Simulation summary

crystal & space group & case & theory & theoretical band-gap energy [eV] & measured \\
\hline
In4GeS3 & Pmmn & - & optPBE-vdW & 0.00 & - \\
ScTi4In5 & P4/mmm & - & PBEsol+DMFT & 0.00 & - \\
ScCuSe₂ & - & (110) surface slab, slab thickness of about 11 Å, indexed in the ordered cell, Se atoms nearest the surface replaced with Te & HSEsol & 1.48 & - \\
PdZrSb2 & P4/nmm & (100) surface, 6.3 Å film & HSE06 & 0.00 & - \\
ZrSn₂S₂Se₄ & Cm, #8 & 2D slab, thickness of 2 layers & HSE06+D3 & 1.07 & - \\
Cu₇Al₃ & C2/m, #12 & (100) surface, slab thickness = 12.8 Å & HSE06 & 0.00 & - \\
KCN6O2 & P-1 & (010) surface, 12.1 Å film & GGA-PBEsol & 2.97 & - \\
IrBiS & P213 & - & HSE06 & 1.46 & - \\
ilmenite-type calcium stannate & - & - & HSE06 & 4.82 & band gap = 4.4 eV (powder, optical absorption) \\
CsAuTe2Se & C2/c & - & TPSS & 0.86 & - \\
Zr2ZnIn & - & (100) film, about 11 Å thick ({110} on the underlying tetragonal axes), with Cd for the outermost In & HSE03 & 0.00 & - \\
Cs2PtF4Cl2 & I4/mmm & - & DD-r2SCANH & 5.76 & - \\
AlAsO4 & Cmmm & (100) surface, 15.0 Å film & vdW-DF-cx & 0.00 & - \\
Sc₂MnFeCGe₂ & Cm, #8 & (010) surface, slab thickness = 5.5 Å & PBEsol+DMFT & 0.00 & - \\
CsGeTaS₅ & P-1, #2 & (100) surface, slab thickness = 13.2 Å & HSE06 & 2.23 & bulk CsGeTaS5 (triclinic): band gap = 1.99 eV \\
Ti6C2N & P42/mnm & - & HISS & 0.00 & - \\